DFT results

With AM05, we obtain for La₄SbAs₃ (space group Pm3̄m) (remark: doubtful: the k-mesh, or the interpolation on it, may be too coarse) a minimum optical phonon frequency ω_min at the Γ point (imaginary modes negative) of -59.85 cm-1.
Calculations on GaInO₃ (space group R3c) (+3% (0001) biaxial strain, out-of-plane dimension fixed) with PBEsol yield a minimum optical phonon frequency ω_min at the Γ point (imaginary modes negative) of 120.9 cm-1.
With r2SCAN, we obtain for ScGaO₃ (space group R3̄c) a minimum optical phonon frequency ω_min at the Γ point (imaginary modes negative) of -89.24 cm-1.
With SevenNet-0 (machine-learned potential), we obtain for FeZn3C4 (space group Immm) (remark: doubtful: it relaxed to a cell whose proportions differ from the given one's by over 8%) a minimum optical phonon frequency ω_min at the Γ point (imaginary modes negative) of -152.1 cm-1.
With PET-OMat-S (machine-learned potential), we obtain for MgGa2C2 (space group P-6m2) a minimum optical phonon frequency ω_min at the Γ point (imaginary modes negative) of -63.18 cm-1.
Calculations on stannous sulfate (space group Pnma) (3 GPa) with rVV10 yield a minimum optical phonon frequency ω_min at the Γ point (imaginary modes negative) of 16.26 cm-1.
With PBEsol, we obtain for PbSi₂C₃ (space group P3m1) (1.5 GPa) a minimum optical phonon frequency ω_min at the Γ point (imaginary modes negative) of 103.1 cm-1.
With LDA, we obtain for Tl₂SeBr₆ (space group Fm3̄m) a minimum optical phonon frequency ω_min at the Γ point (imaginary modes negative) of -32.91 cm-1.
Calculations on Sc3GaC (space group Pm-3m) with PBE yield a minimum optical phonon frequency ω_min at the Γ point (imaginary modes negative) of 129.6 cm-1.
Experimentally, SiC (4-layer polytype, P63mc) has a size of the birefringence of 0.0543 (doped, at 584 nm, interference fringes in a prism). Experimentally, unstrained SiC (4-layer polytype, P63mc) has an electronic permittivity of 6.78 (along c, fit to measured refractive indices). Experimentally, unstrained SiC (4H, P63mc) has a refractive index of 2.7 (298 K). Calculations on 4H-silicon carbide (space group P6₃mc) (+1% [0001] uniaxial strain) with r2SCAN yield a minimum optical phonon frequency ω_min at the Γ point (imaginary modes negative) of 199.8 cm-1, a mean clamped-ion dielectric constant of 6.648, an isotropically averaged refractive index n(λ → ∞) of 2.578 and a double refraction (ne − no) of 0.065.
Calculations on GeSiC₂ (space group P6̄m2) (ε_biax = -0.75% in the (0001) plane) with PBE+D3(BJ) yield a minimum optical phonon frequency ω_min at the Γ point (imaginary modes negative) of 50.36 cm-1 and a mean clamped-ion dielectric constant of 8.969.
Calculations on Pb₃S₂Se (space group I4/mmm) (ε_biax = +1% in the (001) plane) with PET-OMat-S (machine-learned potential) yield a minimum optical phonon frequency ω_min at the Γ point (imaginary modes negative) of -46.49 cm-1.